First-principles data

MnCo4Ga5 (P4/mmm) / DFT-r2SCAN / average volume per atom: 12 Å³/atom
Mn2TiO6 (P-31m) / r²SCAN+U / density: 4.92 g/cc / E_hull (compound itself excluded from the hull): 27 meV atom⁻¹
Dy6CoTe2 (Amm2), no spin / DFT-r2SCAN / density: 9.10 g/cc / electronic density of states at the Fermi level N(EF): 1.046 per eV per atom
Ba4Mg(CN2)4F2 (P21/c) / DFT-r2SCAN / shear modulus G: 26 GPa / Young's modulus: 68 GPa
CsAsTeO6 (P312) / DFT-r2SCAN / calculated bandgap: 3.7 eV
AlO(OH) (Cmc21) / r²SCAN+rVV10 / formation energy: -2.5 eV per atom [experiment: formation enthalpy -996.1 kJ/mol (calorimetry)]
MnFeGa(11-24) slab (P63/mmc) / DFT-r2SCAN / surface formation energy: 1.7 J/m²
SrAuGa(010) slab (Imm2) / DFT-r2SCAN / surface formation energy: 0.9 J/m²
Cr2Rh3(001) slab (I4/mmm) / DFT-r2SCAN / surface formation energy: 2.0 J/m²
DyP (Fm-3m) / r²SCAN, Reuss's bound at 300 K / bulk modulus in the Reuss approximation at T = 300 K from the r2SCAN meta-GGA: 89.5 GPa
Pt2Si3 (C2/c), non-spin-polarized / DFT-r2SCAN / average volume per atom: 16 Å³/atom
MgZr3Fe8 (R3m) / DFT-r2SCAN / average volume per atom: 15 Å³/atom
chalcopyrite AgGaSe2 / DFT-HSE06 / calculated bandgap: 1.4 eV [experiment: band gap 1.74 eV (chalcopyrite, direct)]
TiMnPt2 (P4/mmm) / DFT-r2SCAN / density: 13.82 g/cc / E_hull (compound itself excluded from the hull): 18 meV atom⁻¹ / cohesive energy: 5.68 eV per atom / electronic density of states at the Fermi level N(EF): 0.74 per eV per atom
double perovskite Ba2YSbO6 / DFT-HSE06 / bulk modulus K at the HSE06 level: 143.8 GPa / HSE06 shear modulus G: 85 GPa / E (HSE06): 214 GPa
high-temperature hexagonal BaAl2O4 / r²SCAN+rVV10 / average volume per atom: 15 Å³/atom [experiment: volume 14.88 Å³/atom (diffraction)]
Cu2AlBS4 (I-4) / r²SCAN+rVV10 / density: 3.80 g/cc / E_hull (compound itself excluded from the hull): 12 meV atom⁻¹ / cohesive energy: 4.53 eV per atom
Na6TeO6 (R-3) / derived from diffusion Monte Carlo on cohesion (with LDA's fixed nodes) and from the RPA on formation and cohesion (on r²SCAN's orbitals) / cohesive energy missed by the RPA: 0.09 eV per atom
Bi3ScO6 (Ia-3) / DFT-r2SCAN / average volume per atom: 16 Å³/atom
ZrTi2Bi (P42/mmc) / DFT-r2SCAN / magnetic moment: 0.0 μ_B/atom
BeAl2SiN4 (I-42m) / G0W0 with the Bethe-Salpeter equation (from r²SCAN) / calculated optical gap E_opt from G_0W_0 plus the Bethe-Salpeter equation: 5.26 eV / lowest zero-momentum exciton energy EX (G0W0/BSE): 5.26 eV / calculated exciton binding energy included in the optical gap: 0.25 eV
SrFeSbO5(100) slab (C2/c) / DFT-r2SCAN / surface formation energy: 1.0 J/m²
Hf2Ti3Ga4 (Cmcm) / DFT-PBEsol / formation energy: -0.5 eV per atom
BaSr4O5 (R-3m) / r²SCAN+U / density: 5.25 g/cc / E_hull (compound itself excluded from the hull): 14 meV atom⁻¹
orthorhombic perovskite SmFeO3 / r²SCAN, by a search for non-collinear orders (remark: 4f moments left out) / total magnetic moment allowing for noncollinear order: 0.00 μB per formula unit
MgZn2Se3 (Cc) / r²SCAN+rVV10 / formation energy: -1.0 eV per atom
Ti5ZnSb2 (I4/mcm) / r²SCAN+rVV10 / formation energy: -0.5 eV per atom
Sr3(BO3)P (P63/mmc), (0001) surface / DFT-r2SCAN (remark: may be polar) / surface formation energy: 0.9 J/m²
Ti6ON5 (C2/m) / DFT-r2SCAN / K0: 277 GPa
RbAuTl4 (Pmma) / DFT-r2SCAN / density: 9.68 g/cc / E_hull (compound itself excluded from the hull): -4 meV atom⁻¹ / cohesive energy: 2.22 eV per atom / electronic density of states at the Fermi level N(EF): 0.36 per eV per atom
Y2FeIr3 (P63/mmc), double counting: fixed, kelvin: 600 / r²SCAN+DMFT at 600 K with a fixed double counting / magnetic-ion character at the poorer band edge in DMFT, set to 0 if gapless or if a wide band determines the gap: 0.00 %
NbFeB (P-62m) / the RPA on the volume (on r²SCAN's orbitals) / equilibrium volume V0 within the random phase approximation (RPA): 11.06 Å³/atom [experiment: volume 11.22 Å³/atom (diffraction)]